First-principles data

- Al₂InN₄Y (P2/m): HSE06 calculated smallest direct gap 2.701 eV
- IPPt₈ (P-4): HSE06 calculated band gap 0.00 eV
- delta-H₂Ti, +1.2% uniaxial strain along [111]: PBEsol volume 7.0 Å³/atom [experimental value: unstrained H2Ti (Fm-3m): volume 7.25 Å³/atom (diffraction)]
- B2 RuTi (Pm-3m): PBE formation energy -0.75 eV/atom [experimental value: formation enthalpy -154 kJ/mol, or -0.798 eV per atom (by calorimetry)]
- AlAs₂Ga₂P (I-4m2): PBE+D4 hole mass (harmonic mean over directions) 0.173 m_e, elastic constant C11 144.7 GPa, elastic constant C12 26.81 GPa, elastic constant C13 54.18 GPa, elastic constant C33 112.8 GPa
- CuW (Cmme): LDA volume 13.4 Å³/atom
- Al₂Nb (I4/mmm), at 3 GPa: r2SCAN density of states within about 0.2 eV of the Fermi level 0.593 states/eV per atom, mean Fermi velocity 5.350 10⁵ m/s
- TaWSe2Te2 (P-6m2): rev-vdW-DF2 formation energy -0.43 eV/atom
- As₃Cs₅Sr₂ (I4/mmm), -0.75% biaxial strain in the (100) plane: LAK calculated smallest direct gap 0.581 eV
- LiOH (Cmcm): GW (G₀W₀@PBE) calculated smallest direct gap 6.877 eV
- MnP-type NiSi: r2SCAN density of states within about 0.2 eV of the Fermi level 0.227 states/eV per atom
- GeMnTe₄Tl₂ (I-42m), -1.2% biaxial strain in the (001) plane: PBEsol calculated band gap 0.00 eV
- CaZrO3 (Cm), -1.6% biaxial strain in the (010) plane: r2SCAN (remark: doubtful) hole mass (harmonic mean over directions) 3.030 m_e
- MnOsTi₂ (Fm-3m), at 6 GPa: PBE calculated band gap 0.00 eV
- Al₂O₄Zn spinel (Fd-3m): SevenNet-0 (machine-learned potential) formation energy -2.66 eV/atom [experimental value: formation enthalpy -2071 kJ/mol, or -3.0668 eV/atom (298 K)]
- AuS₂Tl (P6₃/mmc): SevenNet-0 (machine-learned potential) volume 23.0 Å³/atom
- MgO₂Zn (Pmn2₁), +3% uniaxial strain along [010]: rigid-ion Morse (force field) energy relative to the unstrained cell 0.830 meV/atom, uniaxial stress, positive in tension 0.802 GPa
- Cd2SeTe (R-3m): LDA volume 23.6 Å³/atom
- PbSnTi2O6 (P4/mmm): MACE-MPA-0 (machine-learned potential) (remark: without LO-TO splitting) highest zone-center phonon 645 cm-1
- F₆K₂MnNa (I4/mmm), -1.2% biaxial strain in the (001) plane: PBE lattice constant a 5.808 Å, lattice constant c 8.864 Å, density 3.001 g/cm³, mean distance to the nearest neighbour 2.172 Å, shortest distance from Na to its first shell of neighbours 2.228 Å, longest distance from Na to its first shell of neighbours 2.287 Å [experimental value: unstrained F6K2MnNa (tetragonal distorted elpasolite, I4/mmm): a = 5.778, c = 8.577 Å]
- N₂OSiTi (Cm): mBJ electron effective mass 2.35 m_e
- cubic F₂Sr, -1% biaxial strain in the (110) plane: HSE06@PBE calculated smallest direct gap 9.218 eV
- α-AlH₆Li₃, +1% uniaxial strain along [0001]: MS2 volume 8.6 Å³/atom [experimental value: unstrained AlH6Li3 (R-3): volume 8.94 Å³/atom (diffraction)]
- AlOCl, sheet, on the lattice of VOCl: HSE06 calculated band gap 6.91 eV